First-principles data

SrMg₆Al₂ [P4/mmm], biaxial ε∥ = -0.75%, (001) plane
functional: rSCAN
V/N: 24 Å^3/atom

Ta2NbN3 [P-6], +0.75% biaxial strain in the (0001) plane
functional: PET-OMat-S (machine-learned potential)
V/N: 12 Å^3/atom

Zr₃S₂Te₄ [P3m1]
functional: r²SCAN+D3(BJ)
calculated energy gap: 0.0 eV

In3AlN3As [Pm]
functional: DFT (r2SCAN)
shortest center-to-vertex distance in the As coordination polyhedron: 2.380 Å
distance from arsenic to the furthest atom in its first coordination sphere: 2.584 Å

Mg2Cd2S2SeTe [Amm2]
functional: PET-OMat-S (machine-learned potential)
incompressibility: 45 GPa

CoTl₂ [Fddd]
functional: MACE-MPA-0 (machine-learned potential)
lowest ω_opt(Γ) (< 0 if imaginary): -49.66 cm-1

LiTiRhPb [F-43m]
functional: RPA@r²SCAN
formation energy from the elements: -0.5 eV per atom

In₄Al₃Sb₇ [R3m], under biaxial strain of +3% in the (0001) plane, other dimensions fixed
functional: hybrid DFT (HSE06)
calculated energy gap: 0.5 eV

RhPt₈ [I4/mmm], -1.5% uniaxial deformation along [001]
functional: DFT-PBEsol
V/N: 15 Å^3/atom

LiIn3P2Te2 [P-4m2]
functional: WC
electron effective mass: 0.09 m_0

SrCu₂SiTe₄ [I222]
functional: r²SCAN+D4
formation energy from the elements: -0.5 eV per atom

SrRh₂SiGe [P4/nmm]
functional: HISS
calculated energy gap: 0.0 eV

Co₂MnGa [P4/mmm], P4/mmm (form 1) before relaxation
functional: DFT (LDA)
V/N: 11 Å^3/atom

BaTi2O5 [C2/m], +1.12% shear strain between [100] and [010]
functional: DFT (r2SCAN)
remark: doubtful: the cells may differ in a second way, such as a distortion that only some of them made, so their differences needn't come from the stated change
calculated energy gap: 2.3 eV
lab value: BaTi2O5 (C2): optical gap = 3.4 eV (roughly, at an unstated temperature, from the optical absorption edge, on a single crystal)

NaTaF₆ [P4₂/mcm]
functional: DFT (r2SCAN)
incompressibility: 31 GPa
lab value: NaTaF6 (Fm-3m): bulk modulus = 14.47 GPa (high-pressure powder diffraction)

Fe₂P₂O₇ [P2₁/c]
functional: DFT-PBEsol
formation energy from the elements: -1.8 eV per atom

MnCd₇SeTe₇ [Pmm2]
functional: hybrid DFT (HSE06)
V/N: 34 Å^3/atom

Y₂CuAgSe₄ [C2/m], C2/m atomic arrangement with 0% mixed pairs
functional: optB88-vdW
remark: doubtful: it includes the strain energy of another functional's geometry
energy relative to the ordered Pm structure: 5.242 meV atom⁻¹

ZrTiSi₄ [P1̄]
functional: DFT (r2SCAN)
lattice constant a: 5.116 Å
lattice constant b: 5.122 Å
unit cell dimension c: 7.365 Å
ρ: 4.464 g/cm³
mean nearest-neighbor separation: 2.508 Å
shortest center-to-vertex distance in the Si coordination polyhedron: 2.383 Å

Sr2RuS4 [I4/mmm]
functional: vdW-DF-cx
density of states within about 0.2 eV of the Fermi energy: 0.691 states/eV per atom

SrCuTeO₆ [P3̄1m]
functional: SevenNet-l3i5 (machine-learned potential)
speed of sound (shear waves, polycrystal): 2.064 km s⁻¹
elastic-constant Debye temperature TD: 283.4 K

In₃Ga₄PAs₆ [Cm]
functional: DFT (r2SCAN)
directionally averaged hole effective mass (harmonic mean): 0.094 m_0

Ag2NiGeSe4 [I-4], no spin
functional: BLYP
density of states within about 0.4 eV of the Fermi energy: 0.634 states/eV per atom

Sr2CoN2O8 [C2/m]
functional: DFT-PBEsol
remark: doubtful
V/N: 13 Å^3/atom